First-principles data

Formula & Symmetry & Case & Functional & Remark & Result & experiment \\
\hline
Ba2CaRuO6 & Fm-3m & Ta substituting for Ca, 1 in 4 & r2SCAN+D3(BJ)-ATM & not the ground state & substitution energy -4.40 eV & - \\
Pb2CdSnTe4 & P4mm & (110) surface, 9.5 Å film & hybrid DFT (HSE06) & - & calculated minimum direct band gap 0.876 eV & - \\
SnPtRh$_{2}$ & P4/mmm & Rh$_{\mathrm{Sn}}^{0}$, 32 atoms per supercell & DFT (r2SCAN) & - & average displacement of first-nearest-neighbor atoms away from the defect site -0.042 Å; max. displacement of host atoms 0.073 Å & - \\
CsIn5S8 & C2/m & - & DFT (r2SCAN) & - & lattice parameter along the a axis 19.19 Å; cell parameter along the b axis 3.890 Å; lattice constant c 9.391 Å; β (conventional cell) 102.5 deg & - \\
U3O8 & Cmmm & (100) surface, 6.9 Å film & DFT (r2SCAN) & - & calculated band gap E$_{g}$ 0.73 eV & U3O8 (Amm2): band gap = 1.89 eV (film, UV-vis spectroscopy) \\
IrYAsO & P4/nmm & - & DFT (r2SCAN) & - & lattice parameter along the a axis 4.007 Å; lattice constant c 8.144 Å & - \\
Zn$_{3}$Cu$_{2}$Y & P6/mmm & Ti$_{\mathrm{Y}}$, site fraction 1/6 & DFT (PBEsol) & - & lattice parameter along the a axis 5.034 Å; lattice constant c 4.119 Å; average distance from the dopant site to its 18 nearest neighbors 3.081 Å; change in average atomic volume -1.713 % & - \\
Al$_{12}$Re & Im$\bar{3}$ & - & HSE12s & - & calculated band gap E$_{g}$ 0.00 eV & - \\